formula & space group & system & method & remark & result & measured \\
\hline
C$_3$Si$_2$Sn & Imm2 & - & DFT-PBEsol & - & Voigt–Reuss–Hill shear modulus 143.4 GPa; Hill Young's modulus E$_H$ 343.6 GPa; ν$_H$ 0.198; empirically predicted hardness H$_V$ 21.65 GPa; polycrystalline longitudinal elastic wave velocity v$_l$ 8.827 km/s & - \\
orthorhombic CaCl$_2$ & Pnnm & +1% biaxial strain in the (100) plane & DFT-HSE06 & - & theoretical energy gap 7.12 eV & unstrained CaCl2 (Pnnm): band gap 10.5 eV (single crystal, XPS and quantum yield) \\
SiSn & P3m1 & - & DFT-PBEsol & - & lattice constant a 4.204 Å; cell length c 10.49 Å; crystallographic density D$_x$ 4.553 g/cm³; average nearest-neighbor distance ⟨d$_{NN}$⟩ 2.517 Å; shortest center-to-vertex distance in the Si coordination polyhedron 2.351 Å; distance from Si to its farthest first-shell neighbor 2.588 Å & - \\
Ag$_3$Al$_2$Cu$_3$ & R$\bar{3}$m & - & PBEsol+SOC & - & density of electronic states g(E) within roughly 0.2 eV on either side of the Fermi level 0.277 states/eV per atom & - \\
Bi$_2$LaLi$_3$ & P$\bar{3}$m1 & +2% biaxial strain in the (0001) plane & r²SCAN+D3(BJ)-ATM & without LO-TO splitting & highest phonon wavenumber at q = 0 (without LO–TO splitting) 334 cm⁻¹ & - \\
HgNi$_2$Se$_3$ & P$\bar{3}$m1 & - & PET-OMat-S (machine-learned potential) & - & mean atomic volume 19.8 A^3/atom & - \\
Li$_2$MnSn & Fm$\bar{3}$m & - & DFT-PBE & - & frequency of the lowest Γ-point optical mode (negative values denote imaginary frequencies) 112.9 cm⁻¹ & - \\
gamma-O$_2$Te & P2$_1$2$_1$2$_1$ & - & PBE+D3(BJ) & - & theoretical lowest direct band-gap energy E$_{dir}$ 3.122 eV & O2Te (alpha-O2Te (paratellurite), P41212): smallest direct gap 3.79 eV (powder, diffuse reflectance spectroscopy) \\
HfSSe$_3$W & P3m1 & - & DFT (LDA) & doubtful: it includes the strain energy of another functional's geometry & formation enthalpy -0.93 eV/atom & - \\
Cd$_2$OS & P4/mmm & -0.5% biaxial strain in the (110) plane & PET-OMat-S (machine-learned potential) & - & mean atomic volume 17.3 A^3/atom & - \\
Al$_3$NPSb & P3m1 & - & DFT-PBE & - & mean atomic volume 19.4 A^3/atom & - \\
CuSbTe$_2$ & R3m & at 6 GPa & DFT-PBE & - & mean atomic volume 23.8 A^3/atom & - \\
B$_2$C$_2$HgLi & P$\bar{3}$m1 & - & MACE-MPA-0 (machine-learned potential) & doubtful: it relaxed to a cell whose proportions differ from the given one's by over 8% & frequency of the lowest Γ-point optical mode (negative values denote imaginary frequencies) -53.30 cm⁻¹ & - \\
fluorite-type F$_2$Pb & - & -1.2% biaxial strain in the (001) plane & DFT-PBE & - & mean atomic volume 17.7 A^3/atom & unstrained F2Pb (Fm-3m): volume 18.02 Å³/atom (diffraction) \\
Ge$_2$HfS$_8$Zr & P422 & - & PET-MAD-S 1.6 (machine-learned potential) & - & frequency of the lowest Γ-point optical mode (negative values denote imaginary frequencies) 86.91 cm⁻¹ & - \\
delta′-Ti2N & I41/amd & -1% biaxial strain in the (100) plane & DFT-PBEsol & - & cell length c 8.687 Å; crystallographic density D$_x$ 4.995 g/cm³; average nearest-neighbor distance ⟨d$_{NN}$⟩ 2.021 Å; shortest center-to-vertex distance in the Ti coordination polyhedron 2.021 Å; distance from Ti to its farthest first-shell neighbor 2.071 Å; perpendicular strain ε$_⊥$ along the (100) normal 0.560 % & unstrained Ti2N (P42/mnm): density 4.913 g/cm³ (X-ray density); unstrained Ti2N (tetragonal ordered, I41/amd): a = 4.226, c = 8.452 Å (annealed at 800 K) \\
AlGaN$_2$ & P3m1 & P3m1 order with 50% unlike pairs & DFT-PBEsol & - & total energy minus that of the P3m1 configuration in which 25% of pairs are unlike 1.651 meV atom⁻¹ & - \\
Cl$_6$Re & R$\bar{3}$ & - & DFT (LDA) & - & density of electronic states g(E) within roughly 0.2 eV on either side of the Fermi level 0.847 states/eV per atom; degree of spin polarisation around E$_F$ 13.10 %; largest atomic spin magnetic moment 0.242 μB & - \\
ClDyLiP & R3m & - & r²SCAN+D3(BJ) & - & density of electronic states g(E) within roughly 0.2 eV on either side of the Fermi level 0.813 states/eV per atom; average Fermi velocity 0.711 10⁵ m/s; degree of spin polarisation around E$_F$ -96.27 %; largest atomic spin magnetic moment 4.773 μB & - \\
ZrTi7N4 & Cm & +2% biaxial strain in the (001) plane & DFT-r2SCAN & - & density of electronic states g(E) within roughly 0.4 eV on either side of the Fermi level 0.484 states/eV per atom & - \\
HfSTe & - & 2D slab & MACE-MPA-0 (machine-learned potential) & without LO-TO splitting & highest phonon wavenumber at q = 0 (without LO–TO splitting) 264 cm⁻¹ & - \\
GeBiInSe4 & - & sheet & DFT-PBEsol & - & conduction band minimum below the vacuum level 4.88 eV & - \\
1T-CrSe$_2$ & - & - & rev-vdW-DF2 & - & formation enthalpy -0.44 eV/atom & - \\
Ge$_2$Ni$_2$Sr & I4/mmm & +3% uniaxial strain along [001], other dimensions held & DFT-PBE & - & density of electronic states g(E) within roughly 0.2 eV on either side of the Fermi level 0.638 states/eV per atom; E(ε) − E(0) 3.841 meV atom⁻¹; uniaxial stress σ (positive in tension) 2.263 GPa & - \\